Calculated properties

According to GGA-PBEsol, InAlN2 in R3m has a volume of 12.9 Å³/atom.

At the PET-OMAD-S (machine-learned potential) level, Pt7Sb in Fm-3m shows a volume of 15.6 Å³/atom.

At the revPBE level, trigonal Sn2CuNi in P-3m1, trigonal shows a volume of 18.9 Å³/atom.

At the GGA-PBE level, L10 NiCu in P4/mmm shows a volume of 11.3 Å³/atom.

According to r²SCAN, hexagonal PtLi in P-6m2, hexagonal has a volume of 13.6 Å³/atom. In experiments on it, the volume is 13.62 Å³/atom (diffraction).

According to GGA-PBEsol, half-Heusler ZnLiP has a volume of 15.2 Å³/atom. As measured, ZnLiP (F-43m) has a volume of 16.08 Å³/atom (diffraction).

At the GGA-PBEsol level, rock-salt NaCl shows a volume of 21.9 Å³/atom. When it is measured, the volume is 21.99 Å³/atom (293 K, diffraction).

At the GGA-PBEsol level, alpha-Ge shows a volume of 22.8 Å³/atom. In the lab, it shows a volume of 22.63 Å³/atom (298 K, diffraction).

According to r²SCAN, tetragonal CaLi2GeO4 in I-42m, tetragonal (+3% (001) biaxial strain) has a volume of 11.1 Å³/atom. Measurements on unstrained CaLi2GeO4 (I-42m) find a volume of 10.89 Å³/atom (diffraction).

According to GGA-PBEsol, alpha-Ca has a volume of 40.6 Å³/atom. When it is measured, the volume is 43.63 Å³/atom (299 K, diffraction).

At the SevenNet-l3i5+D3(BJ) (machine-learned potential) level, trigonal HfSiC2 in P3m1, trigonal (-0.8% (0001) biaxial strain) shows a volume of 13.2 Å³/atom.

According to revPBE, tetragonal AlLaGe in I41md, tetragonal (+2.4% (001) biaxial strain) has a volume of 25.0 Å³/atom. In the lab, unstrained AlLaGe (I41md) shows a volume of 23.23 Å³/atom (diffraction).

At the Tersoff (force field) level, zinc-blende GaAs in F-43m (-3% biaxial strain in the (001) plane) shows a volume of 21.7 Å³/atom. In experiments on unstrained GaAs (F-43m), the volume is 22.59 Å³/atom (diffraction).

At the SevenNet-l3i5+D3(BJ) (machine-learned potential) level, cubic InP in F-43m, cubic (uniaxially strained by -1.2% along [111]) shows a volume of 25.4 Å³/atom. When unstrained InP (F-43m) is measured, the volume is 25.27 Å³/atom (diffraction).

According to GGA-PBEsol, ZnSe in P63/mmc has a volume of 18.5 Å³/atom. Experimentally, ZnSe (F-43m) has a volume of 22.76 Å³/atom (diffraction).

At the GGA-PBEsol level, D022 Al3Ti in I4/mmm, tetragonal shows a volume of 15.6 Å³/atom.